Calculated properties

formula & space group & system & method & remark & result & measured \\
\hline
Zr4PtAg & P4/mmm & neutral Pt-on-Ag antisite, 24-atom cell & r²SCAN & - & density of states within about 0.4 eV of the Fermi energy 0.616 states/eV per atom & - \\
Pt$_{4}$CuAl$_{3}$ & C2/m, no. 12 & tin-for-aluminum substitution (Sn$_{Al}$) (next to 4 Al and 8 Pt), sublattice concentration 1/12 & BEEF-vdW & - & density of states within about 0.4 eV of the Fermi energy 0.324 states/eV per atom & - \\
Zr$_{3}$TaSe$_{7}$Te & Cm, no. 8 & - & BEEF-vdW & - & density of states within about 0.4 eV of the Fermi energy 0.348 states/eV per atom & - \\
Sc$_{5}$PtNi$_{4}$ & P4/mmm, no. 123 & neutral scandium vacancy defect (Vac$_{Sc}$) (site 3 of 3), 40-site supercell & GGA-PBEsol & - & density of states within about 0.4 eV of the Fermi energy 0.661 states/eV per atom & - \\
MoVS$_{3}$Se & Pmm2, no. 25 & neutral antisite sulfur on the selenium sublattice (S$_{Se}$), 24-site supercell & HSE06+D3(BJ) & doubtful: the cells may be in different spin or electronic states, so their differences needn't come from the stated change & density of states within about 0.4 eV of the Fermi energy 0.293 states/eV per atom & - \\
NbBSe & R$\bar{3}$m, no. 166 & neutral boron vacancy defect (Vac$_{B}$), 24-site supercell & r2SCAN+D3(BJ) & - & density of states within about 0.4 eV of the Fermi energy 0.282 states/eV per atom & - \\
ZrPtIn & F$\bar{4}$3m, no. 216 & neutral indium vacancy defect (Vac$_{In}$), 24-site supercell & r²SCAN & - & density of states within about 0.4 eV of the Fermi energy 1.098 states/eV per atom & - \\
Sc$_{6}$Au$_{5}$Ga & C2/m, no. 12 & neutral gold vacancy defect (Vac$_{Au}$) (8-fold site), 36-site supercell & HSE & - & density of states within about 0.4 eV of the Fermi energy 0.462 states/eV per atom & - \\
Sr$_{2}$RuCoSi$_{2}$ & P$\bar{4}$m2, no. 115 & - & HSE & - & density of states within about 0.4 eV of the Fermi energy 0.434 states/eV per atom & - \\
Hf$_{4}$AuGaN$_{2}$ & P$\bar{6}$m2, no. 187 & - & HISS & - & density of states within about 0.4 eV of the Fermi energy 0.244 states/eV per atom & - \\
YCu3Al2 & P6/mmm & neutral Cu vacancy, 36-atom cell & r²SCAN & - & density of states within about 0.4 eV of the Fermi energy 0.437 states/eV per atom & - \\
HfMnIr2 & Pmmm & neutral Ir-on-Mn antisite, 32-atom cell & r²SCAN & - & density of states within about 0.4 eV of the Fermi energy 0.391 states/eV per atom; near-E$_{F}$ spin polarization 2.90 %; total spin magnetic moment of the cell 3.662 μB; maximum local spin moment 3.962 μB & - \\
Hf2RuAl3 & R-3m & neutral C interstitial, 24-atom cell & rev-vdW-DF2 & - & density of states within about 0.4 eV of the Fermi energy 0.672 states/eV per atom & - \\
antiperovskite Mn$_{4}$N & Pm$\bar{3}$m, no. 221 & - & MS1 & - & density of states within about 0.4 eV of the Fermi energy 0.844 states/eV per atom; near-E$_{F}$ spin polarization -49.29 %; maximum local spin moment 3.875 μB & ordered moment 3.85 μB (ε, for Mn, 77 K, corner site Mn I (0,0,0), neutron diffraction) \\
Pt$_{3}$AgCu$_{2}$Al$_{2}$ & Pmmm, no. 47 & cadmium-for-copper substitution (Cd$_{Cu}$), sublattice concentration 1/8 & r²SCAN & - & density of states within about 0.4 eV of the Fermi energy 0.263 states/eV per atom & - \\
CaMg$_{3}$ & P6$_{3}$/mmc, no. 194 & hafnium-for-calcium substitution (Hf$_{Ca}$), sublattice concentration 1/12 & SOGGA & - & density of states within about 0.4 eV of the Fermi energy 0.624 states/eV per atom & - \\
LaYSbTe & R3m, no. 160 & bismuth-for-antimony substitution (Bi$_{Sb}$), sublattice concentration 1/7 & HSE & - & density of states within about 0.4 eV of the Fermi energy 0.371 states/eV per atom & - \\
Ti$_{2}$Si$_{2}$MoC$_{5}$ & R3m, no. 160 & neutral antisite titanium on the silicon sublattice (Ti$_{Si}$) (site 2 of 2), 40-site supercell & r²SCAN & - & density of states within about 0.4 eV of the Fermi energy 0.299 states/eV per atom & - \\
La$_{2}$Pt$_{4}$CuSi$_{3}$ & C222, no. 21 & indium-for-silicon substitution (In$_{Si}$) (5-fold site), sublattice concentration 1/9 & r²SCAN & - & density of states within about 0.4 eV of the Fermi energy 0.463 states/eV per atom & - \\
W$_{2}$B & I4/mcm, no. 140 & phosphorus-for-boron substitution (P$_{B}$), sublattice concentration 1/8 & HISS & - & density of states within about 0.4 eV of the Fermi energy 0.383 states/eV per atom & - \\
BaIrGa$_{2}$ & P6$_{3}$/mmc, no. 194 & lead-for-gallium substitution (Pb$_{Ga}$), sublattice concentration 1/16 & r²SCAN & - & density of states within about 0.4 eV of the Fermi energy 0.602 states/eV per atom & - \\
AgCu$_{2}$SbTe$_{4}$ & I$\bar{4}$2m, no. 121 & iodine-for-tellurium substitution (I$_{Te}$), sublattice concentration 1/20 & optB88-vdW & - & density of states within about 0.4 eV of the Fermi energy 0.402 states/eV per atom & - \\
YRhInGa$_{4}$ & P4/mmm, no. 123 & - & r²SCAN & - & density of states within about 0.4 eV of the Fermi energy 0.276 states/eV per atom & - \\
Ca$_{2}$Zn$_{3}$Al & P6$_{3}$/mmc, no. 194 & - & OFR2 & - & density of states within about 0.4 eV of the Fermi energy 0.381 states/eV per atom & - \\
Zn7Al & Fm-3m & neutral Zn vacancy (next to 12 Zn), 32-atom cell & LDA (VWN) & - & density of states within about 0.4 eV of the Fermi energy 0.310 states/eV per atom & - \\
Ca$_{3}$Cu$_{4}$Ga$_{4}$ & I$\bar{4}$3m, no. 217 & - & HSE & - & density of states within about 0.4 eV of the Fermi energy 0.364 states/eV per atom & - \\
TaSi$_{2}$ & P3$_{2}$12, no. 153 & copper-for-tantalum substitution (Cu$_{Ta}$), sublattice concentration 1/9 & OFR2 & - & density of states within about 0.4 eV of the Fermi energy 0.287 states/eV per atom & - \\
Au$_{6}$Ag & P4/mmm, no. 123 & - & SG4 & - & density of states within about 0.4 eV of the Fermi energy 0.254 states/eV per atom & - \\
HfZr$_{5}$N$_{6}$ & P$\bar{6}$m2, no. 187 & neutral hafnium vacancy defect (Vac$_{Hf}$), 48-site supercell & r2SCAN+SOC & - & density of states within about 0.4 eV of the Fermi energy 0.255 states/eV per atom & - \\
Au & - & - & GGA-PBEsol & - & density of states within about 0.4 eV of the Fermi energy 0.321 states/eV per atom; modulus of rigidity (Hill average) 23.64 GPa; VRH-averaged elastic modulus E 67.86 GPa; elastic tensor component C$_{11}$ 191.8 GPa; elastic tensor component C$_{12}$ 165.4 GPa; elastic tensor component C$_{44}$ 34.90 GPa & shear modulus 27 GPa (approximate value), Young's modulus 77 GPa (293 K), C11 186 GPa (fcc), C12 163.8 GPa (fcc, single crystal, 298 K), C44 42 GPa (fcc, 298 K) \\
MoNi$_{8}$ & I4/mmm, no. 139 & neutral nickel vacancy defect (Vac$_{Ni}$) (next to 2 Mo and 10 Ni), 27-site supercell & r2SCAN+rVV10 & - & density of states within about 0.4 eV of the Fermi energy 1.178 states/eV per atom & - \\
Ba$_{2}$IrO$_{4}$ & P4/mmm, no. 123 & - & GGA-PBEsol & not the ground state; doubtful: the moment doesn't fit the electron count, so bands are partly filled on this k-mesh & density of states within about 0.4 eV of the Fermi energy 0.432 states/eV per atom; near-E$_{F}$ spin polarization -17.26 %; maximum local spin moment 1.172 μB & Ba2IrO4 (I4/mmm): ordered moment 0.34 μB (for Ir, muon spin rotation) \\